{"compound": "AgNa4Cl5", "space_group": "Immm, orthorhombic", "method": "DFT-PBE", "theoretical minimum direct band gap [eV]": 3.081}
{"compound": "KInF4", "space_group": "I-4m2, tetragonal", "method": "DFT-PBEsol", "theoretical minimum direct band gap [eV]": 4.084}
{"compound": "ordered CdS0.8Se0.2", "space_group": "R3m, rhombohedral", "method": "mBJ", "effective mass of electrons [mₑ]": 0.23}
{"compound": "NiO", "system": "freestanding sheet", "method": "SevenNet-0 (machine-learned potential)", "remark": "without LO-TO splitting", "highest optical phonon frequency at Γ [1/cm]": 294}
{"compound": "Co3NiSi8", "space_group": "C2/m, monoclinic", "system": "(001) biaxial strain, ε = -0.5%", "method": "DFT-PBE", "volume [A^3/atom]": 12.8}
{"compound": "wurtzite BeSe", "system": "(0001) biaxial strain, ε = +3%", "method": "DFT-PBEsol", "strain energy E_s [meV atom⁻¹]": 16.71, "mean in-plane stress (negative in compression) [GPa]": 5.070}
{"compound": "ordered AlP0.5Sb0.5", "space_group": "P-4m2, tetragonal", "method": "SevenNet-l3i5 (machine-learned potential)", "bulk modulus B_0 [GPa]": 62}
{"compound": "Pb3F5Cl", "space_group": "Cmc21, orthorhombic", "system": "at a pressure of 4.5 GPa", "method": "DFT-PBEsol", "m_h* (harmonic average over directions) [mₑ]": 4.455}
{"compound": "AgInOS", "space_group": "P3m1, trigonal", "method": "DFT (r2SCAN)", "average DOS within approximately ±0.2 eV of the Fermi level [states/eV per atom]": 0.390, "mean Fermi velocity ⟨v_F⟩ [10⁵ m/s]": 2.811}
{"compound": "cubic SrMoO3", "space_group": "Pm-3m, cubic", "system": "at the lattice parameters of BaMoO3", "measured": "unstrained SrMoO3 (Pm-3m): Debye temperature = 510 K (polycrystal, 89% dense, from elastic constants, ultrasonic pulse-echo sound speeds)", "method": "DFT-PBE", "Hill-averaged Poisson ratio": 0.296, "polycrystalline longitudinal elastic wave velocity v_l [km s⁻¹]": 6.424, "S-wave velocity of the polycrystalline material [km s⁻¹]": 3.455, "θ_D from elastic constants [K]": 483.0}
{"compound": "MnTaF6", "space_group": "P42/mcm", "method": "DFT (r2SCAN)", "magnetic moment [Bohr magnetons per atom]": 0.50}
{"compound": "Hf5C3Si2", "space_group": "C2/m, monoclinic", "system": "at a pressure of 3 GPa", "method": "DFT (LDA)", "volume [A^3/atom]": 14.1}
{"compound": "Co2PdPtNi2", "space_group": "P3m1, trigonal", "system": "+1.6% strain applied along the [0001] axis", "method": "DFT-PBE", "average DOS within approximately ±0.2 eV of the Fermi level [states/eV per atom]": 1.177, "DOS spin polarization near E_F [%]": -72.01, "highest spin moment of any atom [μ_B]": 1.825}
{"compound": "Hf4N3", "space_group": "I4/mmm, tetragonal", "system": "(001) biaxial strain, ε = -0.5%", "method": "DFT-PBEsol", "theoretical band gap E_g [eV]": 0.00}
{"compound": "W3Ta", "space_group": "P2/m, monoclinic", "method": "DFT-PBE", "remark": "without LO-TO splitting", "highest optical phonon frequency at Γ [1/cm]": 204}
{"compound": "In4SrP2", "space_group": "R-3m, rhombohedral", "system": "at the lattice parameters of Li4SrP2", "method": "DFT-PBEsol", "mean distance to the closest neighbouring atom [Å]": 2.617, "average distance from the In site to its first coordination shell [Å]": 2.838}
{"compound": "ordered Rb0.5Li0.5TaO3", "space_group": "Fm-3m, cubic", "system": "at a pressure of 2.5 GPa", "method": "HSE06@PBE", "theoretical minimum direct band gap [eV]": 4.020}
{"compound": "Cu2GaAlO4", "space_group": "P2/m", "system": "on the lattice of Cu2InAlO4", "method": "DFT-PBEsol", "wavenumber of the lowest-lying optical phonon at the Brillouin zone centre (negative if imaginary) [1/cm]": 59.56}
{"compound": "ordered In0.5Ga0.5Se", "space_group": "P-6m2, hexagonal", "system": "at the lattice parameters of InGaS2", "method": "DFT (LDA)", "theoretical band gap E_g [eV]": 0.67}
{"compound": "ZrSi", "space_group": "Cmcm, orthorhombic", "method": "DFT (LDA)", "average DOS within approximately ±0.4 eV of the Fermi level [states/eV per atom]": 0.455}
{"compound": "ordered Zr0.75Hf0.25O2", "space_group": "P-4m2, tetragonal", "system": "(001) biaxial strain, ε = +1%", "method": "DFT-PBE", "effective mass of electrons [mₑ]": 0.82}
{"compound": "Ba3TiO5", "space_group": "I4/mcm, tetragonal", "system": "(110) biaxial strain, ε = +0.5%", "method": "DFT-PBE", "lattice parameter along the a axis [Å]": 7.426, "c lattice constant [Å]": 12.04, "ρ [g/cm³]": 5.400, "mean distance to the closest neighbouring atom [Å]": 2.247, "shortest bond length from O to its first coordination sphere [Å]": 1.827, "maximum first-shell O–neighbour separation r_max [Å]": 3.010}
{"compound": "TaMoN2", "space_group": "C2/m, monoclinic", "system": "-1.6% strain applied along the [010] axis", "method": "DFT-PBE", "average DOS within approximately ±0.4 eV of the Fermi level [states/eV per atom]": 0.383, "strain energy E_s [meV atom⁻¹]": 3.674, "uniaxial stress (tension positive) [GPa]": -7.019}
{"compound": "ZrSnS3Se", "space_group": "P3m1, trigonal", "method": "r²SCAN+D3(BJ)", "effective mass of electrons [mₑ]": 0.57}